Computed values

At the HSE06, on the structure from r2SCAN+U, of the electrons alone, at long wavelengths level, MnPtO4 in P2/c shows a refractive index n (HSE06) of 2.924 and a HSE06 birefringence of 0.173.

According to HSE06, on the structure from B3LYP, of the electrons alone, at long wavelengths, monoclinic Ti$_3$SnO$_8$ in C2/m has a refractive index n (HSE06) of 1.979 and a HSE06 birefringence of 0.362.

At the HSE06, on the structure from r2SCAN+U, of the electrons alone, at long wavelengths level, monoclinic Cu$_2$MgTiO$_4$ in P2/m shows a refractive index n (HSE06) of 2.325 and a HSE06 birefringence of 0.177.

According to HSE06, on the structure from r2SCANh, of the electrons alone, at long wavelengths, cubic lead zirconium oxide in Pm$\bar{3}$m has a refractive index n (HSE06) of 2.392 and a HSE06 birefringence of 0.000. As measured, PbZrO3 (Pbam) has a refractive index of 2.2 (at 589 nm, greatest principal value).

According to HSE06, on the structure from r2SCAN+U, of the electrons alone, at long wavelengths, monoclinic Cr$_{16}$O$_{23}$ in C2 has a refractive index n (HSE06) of 2.572 and a HSE06 birefringence of 0.397.

According to HSE06, on the structure from r2SCAN+U, of the electrons alone, at long wavelengths, orthorhombic vanadium(II) oxide in Pmmn has a refractive index n (HSE06) of 2.348 and a HSE06 birefringence of 0.112.

According to HSE06, on the structure from B3LYP, of the electrons alone, at long wavelengths, orthorhombic PbSc$_2$O$_4$ in Pnma has a refractive index n (HSE06) of 2.279 and a HSE06 birefringence of 0.108.

At the HSE06, on the structure from r2SCANh, of the electrons alone, at long wavelengths level, rhombohedral lanthanum aluminum oxide in R$\bar{3}$c shows a refractive index n (HSE06) of 2.045 and a HSE06 birefringence of 0.010. Experiment gives it a refractive index of 2 (single crystal, at 611 nm).

According to HSE06, on the structure from r2SCAN+U, of the electrons alone, at long wavelengths, triclinic bismuth nickel oxide has a refractive index n (HSE06) of 2.586 and a HSE06 birefringence of 0.175.

At the HSE06, on the structure from r2SCAN+rVV10, of the electrons alone, at long wavelengths level, icosahedral boron arsenide (B$_6$As) shows a refractive index n (HSE06) of 2.671 and a HSE06 birefringence of 0.031.

At the HSE06, on the structure from r2SCAN+U, of the electrons alone, at long wavelengths level, tetragonal iron(II) aluminate in I4$_1$/amd shows a refractive index n (HSE06) of 1.825 and a HSE06 birefringence of 0.045. Experimentally, FeAl2O4 (hercynite, Fd-3m) has a refractive index of 1.835 (at 589 nm).

At the HSE06, on the structure from r2SCAN, of the electrons alone, at long wavelengths level, hexagonal dilithium peroxide in P$\bar{6}$ shows a refractive index n (HSE06) of 1.640 and a HSE06 birefringence of 0.302.

According to HSE06, on the structure from r2SCAN+U, of the electrons alone, at long wavelengths, α-BFO has a refractive index n (HSE06) of 2.513 and a HSE06 birefringence of 0.123. In experiments on BiFeO3 (R3c), the size of the birefringence is 0.34 (at 550 nm, optically negative, 297 K, retardation measured on an oblique cut). In experiments on BiFeO3 (R3c), the refractive index is 2.91 (at 1550 nm, 298 K, polycrystalline film, spectroscopic ellipsometry).

At the HSE06, on the structure from HSEsol, of the electrons alone, at long wavelengths level, pyrochlore Y2Ti2O7 in Fd-3m shows a refractive index n (HSE06) of 2.202 and a HSE06 birefringence of 0.000. Measurements on it find a refractive index of 2.34 (quoted bulk value).

At the HSE06, on the structure from r2SCAN, of the electrons alone, at long wavelengths level, orthorhombic lutetium tungstate shows a refractive index n (HSE06) of 1.624 and a HSE06 birefringence of 0.019.

At the HSE06, on the structure from r2SCAN, of the electrons alone, at long wavelengths level, monoclinic yttrium orthoniobate shows a refractive index n (HSE06) of 2.059 and a HSE06 birefringence of 0.101.

According to HSE06, on the structure from r2SCAN+U, of the electrons alone, at long wavelengths, orthorhombic MnTi$_2$O$_5$ in Cmcm has a refractive index n (HSE06) of 2.193 and a HSE06 birefringence of 0.114.

According to HSE06, on the structure from HSEsol, of the electrons alone, at long wavelengths, triclinic K$_2$V$_4$O$_{10}$(TeO$_3$) in P1 has a refractive index n (HSE06) of 1.762 and a HSE06 birefringence of 0.393.

At the HSE06, on the structure from r2SCAN+U, of the electrons alone, at long wavelengths level, β-MnO2 in P42/mnm shows a refractive index n (HSE06) of 2.915 and a HSE06 birefringence of 0.204. Measurements on it find a refractive index of 2.4 (pyrolusite, at 589 nm).

At the HSE06, on the structure from r2SCANh, of the electrons alone, at long wavelengths level, monoclinic lanthanum dititanate in P2$_1$ shows a refractive index n (HSE06) of 2.177 and a HSE06 birefringence of 0.085.

According to HSE06, on the structure from r2SCAN, of the electrons alone, at long wavelengths, monoclinic RbLuF$_4$ in P2$_1$/c has a refractive index n (HSE06) of 1.450 and a HSE06 birefringence of 0.020.

According to HSE06, on the structure from r2SCAN, of the electrons alone, at long wavelengths, orthorhombic La$_3$RhO$_7$ in Cmcm has a refractive index n (HSE06) of 2.473 and a HSE06 birefringence of 0.077.

According to HSE06, on the structure from r2SCAN+U, of the electrons alone, at long wavelengths, rhombohedral Cr$_9$O$_{14}$ in R32 has a refractive index n (HSE06) of 2.261 and a HSE06 birefringence of 0.042.

According to HSE06, on the structure from r2SCAN+U, of the electrons alone, at long wavelengths, inverse trirutile Cr$_2$WO$_6$ has a refractive index n (HSE06) of 2.374 and a HSE06 birefringence of 0.141.